AM05 gives CdLa₂SiO₆ (space group R-3) a calculated band gap of 3.7 eV.
r2SCAN+D3(BJ) gives Au₂P₂Se₃O (space group Cm) a lowest optical phonon at the zone centre (negative if imaginary) of 56.74 cm⁻¹.
hybrid DFT (HSE06) predicts that CuAlSn (space group F-43m) has a calculated band gap of 0.0 eV.
hybrid DFT (HSE06) gives Mg₃ZnO₄ (space group Pm-3m) (at 5 GPa) a calculated band gap of 4.3 eV.
hybrid DFT (HSE06) predicts that Sc₂Te₂Se (space group Cc) has a mean distance from Se to its 4 nearest neighbours of 2.761 Å and a mean distance from Te to its 4 nearest neighbours of 2.901 Å.
PET-MAD-S 1.6 (machine-learned potential) predicts that FrLi₃S₂ (space group P-3m1) has a lowest optical phonon at the zone centre (negative if imaginary) of -28.03 cm⁻¹.
DFT (r2SCAN) predicts that hexagonal yttrium disilicide (+1.6% axial strain along [0001] at fixed cross-section) has a density of states within about 0.2 eV of the Fermi level of 0.552 states/eV per atom, a mean Fermi velocity of 7.391 10⁵ m/s, an energy relative to the unstrained cell of 2.087 meV/atom and a uniaxial stress, positive in tension of 2.187 GPa.
rVV10 predicts that SnC₂N₂O₂ (space group P-1) has a lowest optical phonon at the zone centre (negative if imaginary) of 38.58 cm⁻¹.
SevenNet-l3i5 (machine-learned potential) gives TiWAl (space group I4mm) (remark: doubtful: it relaxed to a cell whose proportions differ from the given one's by over 8%) an energy of formation of -0.2 eV per atom.
r2SCAN+D3(BJ) predicts that 1T-niobium diselenide (uniaxial strain ∥ [1-100]: -0.75%) has a lowest optical phonon at the zone centre (negative if imaginary) of 151.9 cm⁻¹.
MS-B86bl predicts that Sr₂CaAu (space group P4mm) has a density of states within about 0.2 eV of the Fermi level of 0.886 states/eV per atom.
DFT (r2SCAN) gives GeS2 (space group P3121) (-0.75% biaxial strain in the (0001) plane) a volume of 23 Å³ per atom. In the lab, unstrained GeS2 (I-42d) shows a volume of 22.88 Å³/atom (diffraction).
rSCAN gives YSc₂InN₄ (space group I4/mmm) a calculated band gap of 1.0 eV.
DFT (r2SCAN) predicts that Mg₂ScCu₃ (space group P4/mmm) (in the Mg₂ScPd₃ lattice) has a density of states within about 0.2 eV of the Fermi level of 0.395 states/eV per atom.
DFT (r2SCAN) gives Ta₅Ni (space group P-1) a calculated band gap of 0.0 eV.
BLYP gives RuCoNi₂Si₈ (space group P4/mmm) a density of states within about 0.4 eV of the Fermi level of 0.361 states/eV per atom.